Calculated properties

Task: estimate the GGA-PBEsol result for trigonal SrZn₂As₂ (strontium zinc arsenide) (P3̄m1).
Answer: volumetric mass density 5.596 g/cm3, mean nearest-neighbor separation 2.640 Å, cell parameter a 4.190 Å, unit-cell parameter c 7.187 Å and average Zn-site bond length (4 nearest neighbors) 2.539 Å
In the lab, SrZn2As2 (P-3m1) shows a = 4.223, c = 7.268 Å (powder X-ray diffraction).

Task: estimate the GGA-PBEsol result for tetragonal LuNi₂B₂C (I4/mmm).
Answer: volumetric mass density 8.802 g/cm3, mean nearest-neighbor separation 1.833 Å, cell parameter a 3.428 Å, unit-cell parameter c 10.47 Å and average Lu-site bond length (4 nearest neighbors) 2.424 Å
In the lab, it shows a = 3.472 Å (298 K).

Task: estimate the GGA-PBEsol result for hexagonal KHgAs (potassium mercury arsenide) (P6₃/mmc).
Answer: volumetric mass density 5.898 g/cm3, mean nearest-neighbor separation 2.948 Å, cell parameter a 4.531 Å, unit-cell parameter c 9.966 Å and average Hg-site bond length (3 nearest neighbors) 2.616 Å
Experimentally, KHgAs (P63/mmc) has a = 4.506, c = 9.976 Å (diffraction).

Q: What does GGA-PBEsol give for fluorite CaF₂ (under biaxial strain of +3% in the (001) plane)?
A: The volumetric mass density is 3.110 g/cm3, the mean nearest-neighbor separation is 2.385 Å, the minimum first-shell distance around Ca is 2.385 Å, the largest Ca–ligand distance in the first coordination shell is 2.385 Å and the strain perpendicular to the (001) plane is -1.558 %.
As measured, unstrained CaF2 (Fm-3m) has a density of 3.18 g/cm³ (natural).

Q: What does GGA-PBEsol give for trigonal B₈PN₇ (P3m1)?
A: The volumetric mass density is 3.401 g/cm3, the mean nearest-neighbor separation is 1.598 Å, the cell parameter a is 5.275 Å, the unit-cell parameter c is 4.365 Å, the mean nearest-neighbour (NN) distance of nitrogen for a coordination number of 4 is 1.601 Å and the mean nearest-neighbour (NN) distance of phosphorus for a coordination number of 4 is 1.797 Å.

Task: estimate the GGA-PBEsol result for orthorhombic Ca-Ga compound CaGa (Cmcm).
Answer: volumetric mass density 3.682 g/cm3, mean nearest-neighbor separation 2.892 Å, cell parameter a 3.915 Å, lattice constant b 11.50 Å, unit-cell parameter c 4.399 Å and average Ga-site bond length (2 nearest neighbors) 2.698 Å
In the lab, it shows a = 4.193, b = 11.447, c = 4.385 Å (diffraction, on the paper's own axes).

Q: What does GGA-PBEsol give for tetragonal TiMoN (titanium molybdenum nitride) (I4₁md)?
A: The volumetric mass density is 7.386 g/cm3, the mean nearest-neighbor separation is 2.035 Å, the cell parameter a is 4.185 Å, the unit-cell parameter c is 8.104 Å and the average N-site bond length (6 nearest neighbors) is 2.075 Å.

Task: estimate the GGA-PBEsol result for YNi2Si2 (I4/mmm).
Answer: volumetric mass density 5.986 g/cm3, mean nearest-neighbor separation 2.429 Å, cell parameter a 3.929 Å, unit-cell parameter c 9.434 Å and average Ni-site bond length (4 nearest neighbors) 2.279 Å
In the lab, it shows a = 3.955, c = 9.568 Å (powder, X-ray diffraction).

Q: What does GGA-PBEsol give for hcp Re (P63/mmc)?
A: The volumetric mass density is 21.24 g/cm3, the mean nearest-neighbor separation is 2.731 Å, the cell parameter a is 2.751 Å, the unit-cell parameter c is 4.443 Å and the average Re-site bond length (12 nearest neighbors) is 2.741 Å.
Experiment gives Re (P63/mmc) a density of 21.04 g/cm³ (hexagonal, 293 K) and a = 2.757, c = 4.463 Å (hexagonal).

Q: What does GGA-PBEsol give for TiGe3 (I4/mmm) (remark: doubtful)?
A: The volumetric mass density is 6.682 g/cm3.

Q: What does GGA-PBEsol give for trigonal SbAl₂P₂As (P3m1)?
A: The volumetric mass density is 3.606 g/cm3, the mean nearest-neighbor separation is 2.440 Å, the cell parameter a is 3.893 Å, the unit-cell parameter c is 10.97 Å and the average Sb-site bond length (4 nearest neighbors) is 2.805 Å.

Q: What does r²SCAN give for Nb2ZrTiN4 (P4mm)?
A: The volumetric mass density is 7.311 g/cm3, the mean nearest-neighbor separation is 2.168 Å, the cell parameter a is 3.126 Å, the unit-cell parameter c is 8.853 Å and the average Nb-site bond length (6 nearest neighbors) is 2.220 Å.

Task: estimate the GGA-PBEsol result for hexagonal InAg₂Sb (indium silver antimonide) (P6̄m2).
Answer: volumetric mass density 8.387 g/cm3, mean nearest-neighbor separation 2.808 Å, cell parameter a 4.324 Å, unit-cell parameter c 5.530 Å and average Ag-site bond length (8 nearest neighbors) 2.832 Å

Task: estimate the GGA-PBEsol result for hexagonal RbAuTe (rubidium gold telluride) (P6₃/mmc).
Answer: volumetric mass density 6.894 g/cm3, mean nearest-neighbor separation 3.053 Å, cell parameter a 4.685 Å, unit-cell parameter c 10.39 Å and average Rb-site bond length (12 nearest neighbors) 3.750 Å
In the lab, RbAuTe (P63/mmc) shows a = 4.681, c = 10.375 Å (diffraction).

Q: What does GGA-PBEsol give for tetragonal TiSiC (I4̄m2)?
A: The volumetric mass density is 4.218 g/cm3, the mean nearest-neighbor separation is 1.936 Å, the cell parameter a is 4.410 Å, the unit-cell parameter c is 7.124 Å and the average Si-site bond length (3 nearest neighbors) is 2.091 Å.

Q: What does r²SCAN give for tetragonal LuNi₂Ge₂ (lutetium nickel germanide) (I4/mmm)?
A: The volumetric mass density is 9.414 g/cm3, the mean nearest-neighbor separation is 2.475 Å, the cell parameter a is 3.993 Å, the unit-cell parameter c is 9.682 Å and the average Ge-site bond length (5 nearest neighbors) is 2.352 Å.

Q: What does GGA-PBEsol give for cubic ordered Na₀.₂₅Li₀.₇₅H (Pm3̄m)?
A: The volumetric mass density is 1.036 g/cm3, the mean nearest-neighbor separation is 2.124 Å, the cell parameter a is 4.248 Å, the mean nearest-neighbour (NN) distance of lithium for a coordination number of 6 is 2.124 Å and the mean nearest-neighbour (NN) distance of sodium for a coordination number of 6 is 2.124 Å.

Task: estimate the GGA-PBEsol result for GaAl2Sb3 (P3m1).
Answer: volumetric mass density 4.650 g/cm3, mean nearest-neighbor separation 2.659 Å, cell parameter a 4.350 Å, unit-cell parameter c 10.65 Å and average Sb-site bond length (4 nearest neighbors) 2.664 Å

Q: What does GGA-PBEsol give for trigonal Zr₂CB (P3̄m1)?
A: The volumetric mass density is 6.334 g/cm3, the mean nearest-neighbor separation is 2.368 Å, the cell parameter a is 3.449 Å, the unit-cell parameter c is 5.223 Å and the average B-site bond length (6 nearest neighbors) is 2.409 Å.

Q: What does GGA-PBEsol give for Li4Zn4AsP3 (P-43m)?
A: The volumetric mass density is 4.044 g/cm3, the mean nearest-neighbor separation is 2.471 Å, the cell parameter a is 5.725 Å, the mean nearest-neighbour (NN) distance of phosphorus for a coordination number of 8 is 2.469 Å and the mean nearest-neighbour (NN) distance of arsenic for a coordination number of 8 is 2.510 Å.

Task: estimate the GGA-PBEsol result for cubic CoNi₃Si₈ (cobalt nickel silicide) (Pm3̄m).
Answer: volumetric mass density 4.968 g/cm3, mean nearest-neighbor separation 2.308 Å, cell parameter a 5.356 Å, mean nearest-neighbour (NN) distance of cobalt for a coordination number of 8 2.302 Å and mean nearest-neighbour (NN) distance of nickel for a coordination number of 8 2.325 Å

Q: What does rev-vdW-DF2 give for cubic BN (F4̄3m)?
A: The volumetric mass density is 3.474 g/cm3, the mean nearest-neighbor separation is 1.568 Å, the cell parameter a is 3.620 Å and the shortest interatomic distance involving B is 1.568 Å.
In experiments on BN (F-43m), the density is 3.49 g/cm³ (zincblende, ceramic, sintered compact) and a = 3.615 Å (cubic (fcc)).

Q: What does GGA-PBEsol give for Ag3Sn (P-3m1)?
A: The volumetric mass density is 9.770 g/cm3, the mean nearest-neighbor separation is 2.864 Å, the cell parameter a is 3.072 Å, the unit-cell parameter c is 9.197 Å and the average Sn-site bond length (12 nearest neighbors) is 3.029 Å.
As measured, Ag3Sn (Cu3Ti type (oP8), Pmmn) has a density of 9.93 g/cm³.

Q: What does GGA-PBEsol give for tetragonal SrMgO₂ (strontium magnesium oxide) (P4/mmm)?
A: The volumetric mass density is 4.309 g/cm3, the mean nearest-neighbor separation is 2.394 Å, the mean nearest-neighbour (NN) distance of strontium for a coordination number of 6 is 2.402 Å and the mean nearest-neighbour (NN) distance of magnesium for a coordination number of 6 is 2.402 Å.

Task: estimate the GGA-PBEsol result for TaMo3 (Cmmm).
Answer: volumetric mass density 12.27 g/cm3, mean nearest-neighbor separation 2.703 Å, cell parameter a 3.164 Å, lattice constant b 4.508 Å, unit-cell parameter c 8.897 Å and average Mo-site bond length (8 nearest neighbors) 2.735 Å

Task: estimate the GGA-PBEsol result for rhombohedral perovskite KO₃Nb.
Answer: volumetric mass density 4.659 g/cm3, mean nearest-neighbor separation 2.073 Å, cell parameter a 5.657 Å, unit-cell parameter c 6.946 Å and average Nb-site bond length (3 nearest neighbors) 1.902 Å
In the lab, KO3Nb (Amm2) shows a density of 4.59 g/cm³ (298 K).

Q: What does GGA-PBEsol give for ZnSe (zinc selenide) (under biaxial strain of +2% in the (001) plane)?
A: The volumetric mass density is 5.293 g/cm3, the mean nearest-neighbor separation is 2.451 Å, the minimum first-shell distance around Zn is 2.451 Å, the largest Zn–ligand distance in the first coordination shell is 2.451 Å and the strain perpendicular to the (001) plane is -2.436 %.
When unstrained ZnSe (F-43m) is measured, the density is 5.26 g/cm³ (300 K).

Task: estimate the GGA-PBEsol result for cubic BaF₂ (Fm3̄m) (ε_[110] = +3%, uniaxial).
Answer: volumetric mass density 4.913 g/cm3, mean nearest-neighbor separation 2.659 Å, minimum first-shell distance around Ba 2.659 Å, largest Ba–ligand distance in the first coordination shell 2.703 Å and avg. transverse strain ε_T -0.914 %
Experiment gives unstrained BaF2 (fluorite, Fm-3m) a density of 4.89 g/cm³ (single crystal).

Q: What does GGA-PBEsol give for cubic ordered In₀.₇₅Ga₀.₂₅P (P4̄3m)?
A: The volumetric mass density is 4.658 g/cm3, the mean nearest-neighbor separation is 2.443 Å, the cell parameter a is 5.767 Å, the mean nearest-neighbour (NN) distance of indium for a coordination number of 4 is 2.536 Å and the mean nearest-neighbour (NN) distance of gallium for a coordination number of 4 is 2.387 Å.

Task: estimate the r²SCAN result for cubic Sr-Pb compound SrPb₃ (Pm3̄m).
Answer: volumetric mass density 9.350 g/cm3, mean nearest-neighbor separation 3.545 Å, mean nearest-neighbour (NN) distance of strontium for a coordination number of 12 3.545 Å and mean nearest-neighbour (NN) distance of lead for a coordination number of 12 3.545 Å

Q: What does r²SCAN give for cubic TiSiO₄ (F4̄3m) (remark: doubtful: the cell's symmetry or starting geometry may have kept it from a lower structure)?
A: The volumetric mass density is 1.887 g/cm3 and the cell parameter a is 7.898 Å.

Task: estimate the GGA-PBEsol result for Mo2AlN (P63/mmc).
Answer: volumetric mass density 7.698 g/cm3, mean nearest-neighbor separation 2.297 Å, cell parameter a 2.831 Å, unit-cell parameter c 14.47 Å and average Mo-site bond length (3 nearest neighbors) 2.138 Å